Simulation summary

| Formula | Space group | Functional | Volume [Å^3/atom] | experiment |
|---|---|---|---|---|
| tetragonal Pb2MnO4 | P-42_1c, No. 114 | SCAN | 15 | volume 14.98 Å³/atom (diffraction) |